vdW-DF-C09 run on MgCdZnO3 (P3m1), (11-20) surface, 5.0 Å film finished: calculated band gap Eg = 1.48 eV
PBE+D4 run on wurtzite InP (#186) finished: calculated band gap Eg = 0.69 eV [experiment: InP (P63mc): band gap 1.42 eV (nanostructure, 300 K, photoluminescence)]
PBE0@PBE run on monoclinic ordered GeAs0.5P0.5 (#8), freestanding sheet, 1 ML finished: calculated band gap Eg = 2.84 eV
vdW-DF2 run on WTeS (C2/m) finished: calculated band gap Eg = 0.68 eV
r2SCAN+SOC run on LiAuO (I4/mmm), (100) surface, 9.2 Å film finished: calculated band gap Eg = 0.00 eV
HSE06@PBE run on orthorhombic ordered Si0.5Ge0.5O2 (100) (#65), 12.3 Å thick film finished: calculated band gap Eg = 4.45 eV
optB88-vdW run on AlB3P4 (C2/m), sheet, 2 layers finished: calculated band gap Eg = 0.31 eV
DFT (r2SCAN) run on L12 TaCo3 (Pm-3m), (111) surface, 4.1 Å film finished: calculated band gap Eg = 0.00 eV
DFT (r2SCAN) run on ordered NbS0.5Te1.5, freestanding sheet finished: calculated band gap Eg = 0.00 eV
DFT (r2SCAN) run on orthorhombic Pt5NiSi3 (010) (#38), 11.3 Å thick film finished: calculated band gap Eg = 0.00 eV
HSEsol run on Hf2Sn2Se3S5 (Cm), sheet, 1 layer finished: calculated band gap Eg = 0.67 eV
HSE06@PBE run on orthorhombic InS (Pnnm), (001) surface, 5.9 Å film finished: calculated band gap Eg = 1.38 eV [experiment: bulk InS (Pnnm): band gap 1.9 eV (single crystal, 300 K, optical measurements)]
r2SCAN0 run on rhombohedral ordered Sc0.25In0.5Ga0.25N (#166) finished: calculated band gap Eg = 3.42 eV
WC run on trigonal Pd5Ni (10-10) (#164), 9.6 Å thick film finished: calculated band gap Eg = 0.00 eV
hybrid DFT (HSE06) run on zinc-blende BP finished: calculated band gap Eg = 2.11 eV [experiment: band gap 2.1 eV (zincblende, 300 K)]
HSE06@PBE run on α-Li3N (10-10), 9.4 Å thick film finished: calculated band gap Eg = 1.86 eV [experiment: bulk Li3N (P6/mmm): band gap 2.2 eV (300 K)]
DFT (PBEsol) run on diamond cubic Si (Fd-3m) finished: calculated band gap Eg = 0.47 eV [experiment: band gap 1.12 eV (diamond structure)]
DFT (PBE) run on CaMnFeP2 (I-4m2) finished: calculated band gap Eg = 0.00 eV
PBEsol+D3 run on 6H-CdI2 (P3m1) finished: calculated band gap Eg = 2.16 eV [experiment: CdI2 (phase not stated): band gap 3.5 eV]
DFT (PBE) run on monoclinic ordered Ta1.5Nb0.5O5 (#6) finished: calculated band gap Eg = 2.84 eV
HSEsol run on Cs3Rb3O2Br2 (Fmmm) finished: calculated band gap Eg = 1.32 eV
WC run on Ru2Rh (Cmcm) finished: calculated band gap Eg = 0.00 eV
HSE06@PBE run on tetragonal ordered Sn0.5Si0.5O2 (100) (#113), 4.5 Å thick film finished: calculated band gap Eg = 4.31 eV
HSE06@PBE run on monoclinic GaP3O9 (#9) finished: calculated band gap Eg = 6.77 eV
HSE06@PBE run on cubic GaP (110), 9.7 Å thick film finished: calculated band gap Eg = 1.65 eV [experiment: bulk GaP (F-43m): band gap 2.26 eV (300 K)]
DFT (r2SCAN) run on LuLa, (11-20)-cut slab, roughly 11 Å in thickness, outermost La sites occupied by Ca finished: calculated band gap Eg = 0.00 eV
HSE06@PBE run on WMoS4 (Pmma), sheet, 2 layers finished: calculated band gap Eg = 1.77 eV [experiment: WMoS4 (alloy, P63/mmc): optical gap 1.87 eV (1 layer, reflectance contrast at room temperature)]
HSE06@PBE run on orthorhombic ordered GeS0.5Se0.5 (#26), freestanding sheet, 2L finished: calculated band gap Eg = 1.56 eV [experiment: bulk GeS0.5Se0.5 (alloy, Pnma): band gap 1.38 eV (polarised absorption and photoreflectance)]
DFT (PBE) run on orthorhombic PtGe2 (001) (#58), 5.8 Å thick film finished: calculated band gap Eg = 0.00 eV [experiment: bulk PtGe2 (Pnnm): band gap 0 eV (metallic, no gap)]
DFT (PBEsol) run on YSc (P-6m2), (11-20) surface, 5.2 Å film finished: calculated band gap Eg = 0.00 eV
DFT (r2SCAN) run on γ-MoNi3 finished: calculated band gap Eg = 0.00 eV
DFT (PBEsol) run on trigonal ordered Sn0.25Ge0.75 (11-20) (#156), 4.2 Å thick hydrogen-passivated film finished: calculated band gap Eg = 2.48 eV